Compound	Space group	System	Functional	Remark	Electron affinity [eV]	observed
Al3AsPSb	Imm2	(010) slab, 8.2 Å film	PBE+D3(BJ)	-	4.29	-
PtSSe	P2_1/m	two-dimensional structure, 2 layers	PBE+D3(BJ)	-	4.63	-
Hf2N2O	C2/c	(001) surface, 4.8 Å film	PBE0@PBE	-	1.51	-
gallium nitride (GaN)	-	(10-10) slab, 11.2 Å film	vdW-DF-cx	-	4.39	electron affinity 4.06 eV ((10-10) face, scanning tunnelling spectroscopy in vacuum)
AsLiSe2	C2/m	(110) slab, 16.2 Å film	PBEsol	-	4.78	-
PbSnO2	Pmma	sheet, 1 layer	vdW-DF-cx	-	1.75	-
GaAlN2	R3m	(11-20) surface, 6.3 Å film	LDA	-	3.96	-
Li3PS4	I-42m	(100) slab, 8.3 Å film	PBEsol	-	3.73	-
calcium chloride (CaCl2)	Fm-3m	(111) slab, 3.8 Å film	HSE06@PBE	-	2.03	-
Sb2Se3	-	two-dimensional structure	WC	-	4.38	-
ordered Sn0.5Ge0.5O2	Cmmm	(100) slab, 9.7 Å film	RPBE	-	6.87	-
ordered Sc0.4In0.2Al0.4N	C2/m	(100) slab, 8.8 Å film	PBEsol	-	3.73	-
MoSeTe	P63mc	sheet, 3 layers	LDA	doubtful	5.42	-
rhombohedral LiNbO3	R3c	(11-20) slab, 5.1 Å film	PBE	-	2.76	LiNbO3 (R3c): electron affinity 1.5 eV
tetragonal AgInSe2	-	(110) slab, 13.1 Å film	PBE	-	4.79	-
alpha-MoO3	Pnma	sheet, 1 layer	PBE0@PBE	-	6.04	MoO3 (Pnma): electron affinity 6.4 eV
B2InP3	Imm2	(100) slab, 3.4 Å film	PBEsol	-	4.02	-
hafnium tin oxide (HfSnO4)	Cmmm	(100) slab, 10.1 Å film	LDA	-	6.38	-
2H-CSi	-	(10-10) slab, 13.3 Å film, hydrogen-capped	PBEsol	-	2.48	-
ordered Hf0.5Zr0.5S2	C2/m	two-dimensional structure, 1 layer	PBE0@PBE	-	4.50	-
ordered Sc0.5In0.5N	Pmmn	(010) slab, 4.6 Å film	PBE	-	2.83	-
gallium aluminum arsenide (GaAl2As3)	-	(100)-oriented slab, about 8 Å thick ({110} on the underlying cubic axes), with P for the outermost As	PBE	-	4.19	-
Al2Cl4CrMnO4	Fmm2	two-dimensional structure, 1 layer	rVV10	doubtful	5.87	-
indium gallium phosphide (InGa2P3)	P6_3mc	(10-10) slab, 6.8 Å film	r2SCAN	-	3.84	-
Sc2InN3	-	(001) film, about 10 Å thick ({110} on the underlying cubic axes), with Al for the outermost Sc	HSE06	-	4.47	-
Bi4Sb2Te9	-	sheet	r2SCAN+rVV10	-	4.40	-
indium gallium oxide (InGaO3)	R3c	(11-20) slab, 10.5 Å film	HSE06@PBE	-	5.36	-
chalcopyrite CuGaSe2	-	(110) slab, 7.9 Å film	PBEsol	-	4.06	CuGaSe2 (I-42d): electron affinity 4 eV
Bi3SbTe6	Cm	two-dimensional structure, 3 layers	HSE06@PBE	doubtful	4.31	-
3R-MoS2	R3m	two-dimensional structure, 1 layer	LDA	-	4.30	MoS2 (P63/mmc): electron affinity 4 eV
SSeSn	P3m1	two-dimensional structure, 2 layers	PBE+D3	-	5.48	-
ordered ZnS0.5Se0.5	P6_3mc	(10-10) slab, 6.8 Å film	HSEsol	-	3.79	-